First-principles data

We ran MACE-MPA-0 (machine-learned potential) on BaPbZr<sub>2</sub>O<sub>6</sub> (space group Pmm2) and found that its bulk modulus is 137 GPa.
When Nb substituting for W in WMoS3Se (space group P3m1) (1 in 4) is calculated with r²SCAN+D3(BJ), the lattice constant a is 3.227 Å, the lattice constant c is 12.37 Å, the mean distance from the doped site to its 6 nearest neighbours is 2.446 Å and the change in volume per atom is 0.363 %.
We ran optB88-vdW on a neutral S interstitial in W2SSe3 (space group P3m1) (24-atom cell, from the pure elements) and found that its formation energy is 1.98 eV.
When a neutral Se vacancy defect (Vac<sub>Se</sub>) (site 4 of 4) in Cd<sub>3</sub>SSe<sub>2</sub> (space group P3m1) (supercell size: 36 atoms) is calculated with HSE06@PBE (remark: doubtful), the calculated widest gap near the Fermi level is 1.681 eV.
As measured, Hg3Bi2S2Cl8 (C2/m) has a band gap of 3.26 eV (optical measurement). When Hg<sub>3</sub>Bi<sub>2</sub>S<sub>2</sub>Cl<sub>8</sub> (space group C2/m) is calculated with rVV10, the calculated widest gap near the Fermi level is 2.722 eV and the calculated gap between filled and empty levels is 2.722 eV.
We ran AM05 on an atomically thin sheet of GeC (space group P-6m2) (thickness 1 layer) and found that its electron affinity is 2.72 eV.
As measured, undoped SiC (β (cubic, 3C), F-43m) has a band gap of 2.3 eV. When a substitutional Al impurity at the Si site (Al<sub>Si</sub>) in zinc-blende SiC (1/27 substitution) is calculated with DFT (PBEsol), the calculated widest gap near the Fermi level is 1.206 eV and the calculated gap between filled and empty levels is 0.000 eV.
We ran PBE+D3(BJ) on PtPBr (space group P3m1) and found that its formation energy is -0.30 eV/atom.
Experiment gives Si2N2O (Cmc21) a volume of 11.70 Å³/atom (diffraction). We ran MACE-MPA-0 (machine-learned potential) on Si<sub>2</sub>N<sub>2</sub>O (space group Cmc2<sub>1</sub>) and found that its volume is 12.2 Å³/atom.
When the Sc<sub>3</sub>Al<sub>2</sub>N<sub>5</sub>(100) surface (space group C2/m) (t<sub>film</sub> = 10.4 Å) is calculated with DFT (PBE), the calculated smallest direct gap is 1.282 eV.
We ran DFT (PBEsol) on NbAl<sub>12</sub> (space group Im-3) (remark: doubtful) and found that its density of states within about 0.4 eV of the Fermi level is 0.468 states/eV per atom.
When the (11-20) surface of CuGaSSe (space group P3m1) (7.9 Å film) is calculated with DFT (PBE), the ionization energy is 5.01 eV.